DFT results

We ran DFT (PBEsol) on GaScYN3 [I4mm, tetragonal] and found that its theoretical energy band gap is 0.60 eV.

When ZrEuC4 [C2/m, monoclinic] is calculated with SevenNet-0 (machine-learned potential) (remark: doubtful: it relaxed to a cell whose proportions differ from the given one's by over 8%), the bulk modulus B is 104 GPa.

When Ru6Ge2Si [P-6] is calculated with SCAN, the formation energy per atom is -0.09 eV atom⁻¹.

We ran DFT (PBEsol) on TaNbMo3 [Cm] (-2% uniaxial strain along [010]) and found that its density of states within about 0.2 eV of the Fermi energy is 0.516 states/eV per atom, its strain energy is 7.333 meV/atom and its σ (uniaxial, tension positive) is -7.183 GPa.

We ran AM05 on TiHf5N6 [P4/mmm, tetragonal] (+2% uniaxial strain along [100], other dimensions held) and found that its theoretical energy band gap is 0.00 eV.

We ran DFT-LDA on WTiO5 [I4mm, tetragonal] (at 6 GPa) and found that its volume is 16.4 A^3/atom.

In experiments on LaH2 (Fm-3m), the bulk modulus is 66.7 GPa (at room temperature, by high-pressure x-ray diffraction). We ran r2SCAN meta-GGA on fluorite-type lanthanum dihydride [Fm-3m, cubic] and found that its bulk modulus B is 64 GPa.

When ordered Ga0.5Al0.5Sb [F-43m, cubic] is calculated with PET-OMAD-S (machine-learned potential), the volume is 28.8 A^3/atom.

When ordered Zr0.5Ti0.5Se2 [P21/m, monoclinic] is calculated with DFT (PBE), the formation energy per atom is -1.12 eV atom⁻¹.

We ran DFT (PBE) on ordered Zr0.25Ti0.75Si [Pmm2, orthorhombic] (at 15 GPa) and found that its maximum first-shell bond length around silicon is 2.822 Å and its volumetric change is -11.14 %.

Measurements on LaAlO3 (R-3c) find a formation enthalpy of -1801.6 kJ/mol (perovskite, 298 K). We ran DFT (PBEsol) on rhombohedral perovskite LAO and found that its formation energy per atom is -3.45 eV atom⁻¹.

We ran DFT (PBE) on ordered ZnS0.5Se0.5 [P-4m2, tetragonal] (+1% biaxial strain in the (001) plane) and found that its strain perpendicular to the (001) plane is -1.144 %.

When a 2D slab of As2Te3 (arsenic tritelluride) (+1.5% uniaxial strain along a shortest lattice vector) is calculated with DFT (PBEsol) (remark: without LO-TO splitting), the highest optical phonon frequency at Γ is 208 cm-1.

We ran DFT (PBEsol) on CuAl2 [P-3m1, trigonal] (+1% biaxial strain in the (0001) plane) and found that its strain perpendicular to the (0001) plane is -0.514 %.

When Cu2CsBr3 [Cmcm, orthorhombic] (+1% uniaxial strain along [010], other dimensions held) is calculated with GLLB-SC, the directionally averaged hole effective mass (harmonic mean) is 1.694 m_0.

We ran DFT (PBE) on a sheet of GeBiSbTe4 (remark: doubtful) and found that its conduction band minimum below the vacuum level is 4.16 eV.